DFT results

[GGA-PBEsol] ZnNaP (space group P4/nmm): Voigt–Reuss–Hill shear modulus = 28.97 GPa, Young's modulus (Voigt–Reuss–Hill average) = 72.71 GPa, single-crystal elastic constant C11 = 116.2 GPa, single-crystal elastic constant C12 = 18.69 GPa, single-crystal elastic constant C13 = 24.81 GPa
[PBE0@PBE] Al2GaP3 (space group I-4m2) (remark: doubtful: the k-mesh, or the interpolation on it, may be too coarse): calculated Eg = 2.87 eV
[WC] RbYS2 (space group R-3m): atomic volume = 26.6 Å³/atom; vs measured: volume = 26.95 Å³/atom (302 K, diffraction)
[GGA-PBEsol] wurtzite boron phosphide: single-crystal elastic constant C13 = 28.29 GPa, single-crystal elastic constant C33 = 464.4 GPa, single-crystal elastic constant C44 = 133.7 GPa, Hill-averaged Poisson ratio = 0.135, Vickers hardness predicted by an empirical model = 24.72 GPa, longitudinal wave velocity of the polycrystalline aggregate = 11.37 km/s; vs measured: BP (F-43m): Poisson's ratio = 0.19, Vickers hardness = 3500 kgf/mm² (microhardness)
[PET-OMAD-S (machine-learned potential)] WAlN2 (space group P3m1): frequency of the lowest Γ-point optical mode (negative values denote imaginary frequencies) = 280.4 1/cm
[PBE+D4] indium(III) nitride, -0.5% uniaxial strain along [0001]: atomic volume = 15.6 Å³/atom; vs measured: unstrained InN (P63mc): volume = 15.39 Å³/atom (diffraction)
[GGA-PBEsol] Al3GaSb2As2 (space group P-4m2): polycrystalline transverse sound velocity = 2.783 km/s, θD from the mean sound velocity = 311.9 K
[r²SCAN] rock salt barium monoxide (space group Fm-3m): atomic volume = 21.3 Å³/atom